Simulation summary

[GFN1-xTB (tight binding)] Ge3Si [P3m1] (remark: without LO-TO splitting): highest-frequency Γ mode without LO–TO splitting = 323 1/cm
[r²SCAN] Pd1 Sn1 Zr1 [F-43m, no. 216] (remark: without LO-TO splitting): highest-frequency Γ mode without LO–TO splitting = 196 1/cm
[GGA-PBEsol] ordered CoGa0.5Al0.5 [P4/mmm, no. 123] (remark: without LO-TO splitting): highest-frequency Γ mode without LO–TO splitting = 367 1/cm
[PET-OMat-S (machine-learned potential)] ordered PbSe0.5Te0.5 [R3m, no. 160] (remark: doubtful: it relaxed to a cell whose proportions differ from the given one's by over 8%; without LO-TO splitting): highest-frequency Γ mode without LO–TO splitting = 130 1/cm
[GFN1-xTB (tight binding)] SiGe [P-6m2], +2% uniaxial strain along [11-20] (remark: without LO-TO splitting): highest-frequency Γ mode without LO–TO splitting = 377 1/cm; vs lab value: Si0.5Ge0.5 (diamond-type random alloy, Fd-3m): highest zone-centre phonon = 490 cm⁻¹ (film, 300 K, Raman scattering)
[PET-MAD-S 1.6 (machine-learned potential)] Y2ScInN4 [R3m] (remark: without LO-TO splitting): highest-frequency Γ mode without LO–TO splitting = 614 1/cm
[MACE-MPA-0 (machine-learned potential)] B1 In1 P2 [P3m1, no. 156] (remark: without LO-TO splitting): highest-frequency Γ mode without LO–TO splitting = 584 1/cm
[MACE-MPA-0+D3(BJ) (machine-learned potential)] GaAlSe3 [C2/m] (remark: without LO-TO splitting): highest-frequency Γ mode without LO–TO splitting = 297 1/cm